First-principles data

Ge₂SiC (space group P3m1), (112̄0)-oriented surface, 7.1 Å slab
functional: GGA-PBEsol
ionization energy: 4.67 eV

ordered CdS₀.₅Se₀.₅ (space group Pmc2₁), (010)-oriented surface, 21.9 Å slab
functional: GGA-PBEsol
calculated minimum direct band gap: 0.916 eV

NiAl₂ (space group C2/m), (100)-oriented surface, 6.3 Å slab
functional: GGA-PBEsol
DOS within ~0.2 eV of EF: 0.417 states/eV per atom

ordered Ga₀.₅Al₀.₅Sb₀.₂₅As₀.₇₅ (space group P4̄m2), Se replacing Sb, site fraction 1/4
functional: RPBE
calculated max. energy gap near EF: 0.692 eV
calculated energy separation between the highest filled and lowest empty states: 0.000 eV

LaY₂AlO₆ (space group Cmc2₁)
functional: r2SCAN meta-GGA
formation energy per atom: -3.76 eV/atom

CoCuAl₂ (space group Pmn2₁), (100)-oriented surface, 6.2 Å slab
functional: GGA-PBE
DOS within ~0.2 eV of EF: 0.694 states/eV per atom

LaNi₂P₂ (space group I4/mmm)
functional: GGA-PBEsol
atomic volume: 14.9 Å3/atom
lab value: volume = 15.47 Å³/atom (diffraction)

W₃Ge₂Si₄ (space group C2/m)
functional: SCAN
DOS within ~0.2 eV of EF: 0.079 states/eV per atom

BaNb₃O₆ (space group R3m)
functional: r2SCAN meta-GGA
DOS within ~0.4 eV of EF: 0.377 states/eV per atom

AuAl (space group Pnma), (001)-oriented surface, 9.4 Å slab
functional: GGA-PBEsol
workfunction: 4.34 eV

Li₂CuAgS₂ (space group P4̄m2)
functional: HSE06 hybrid DFT
calculated energy band gap: 1.49 eV

AlB₃N₄ (space group Cm)
functional: PBE+D3(BJ)
atomic volume: 7.0 Å3/atom

ordered Ge₀.₈₇₅Sn₀.₁₂₅ (space group P3m1), neutral Ge vacancy (site 7 of 7), supercell size: 32 atoms, chemical potential limit: Ge-rich
functional: GGA-PBEsol
remark: doubtful
energy of formation: 2.07 eV

ZrSnN2Cl2 (space group C2/m)
functional: PET-OMat-S+D3(BJ) (machine-learned potential)
formation energy per atom: -1.20 eV/atom

WMo5 (space group P2/m), (100) surface, 8.2 Å film
functional: EAM (force field)
surface formation energy: 2.83 J m-2

TiO (titanium(II) oxide) (space group P6̄2m), (101̄0)-oriented surface, 15.6 Å slab
functional: GGA-PBE
remark: doubtful: it includes the strain energy of another functional's geometry
surface formation energy: 2.12 J m-2